Calculated properties

Compound	Space group	measured	Theory	Remark	Maximum zone-center phonon frequency (no LO-TO splitting) [1/cm]
RuSe2	Pa-3	-	PBEsol	without LO-TO splitting	283
wurtzite CdS	-	CdS (F-43m): highest zone-centre phonon = 246 cm⁻¹ (film, 4.1 nm, 100 K, in situ resonant Raman)	AM05	without LO-TO splitting	291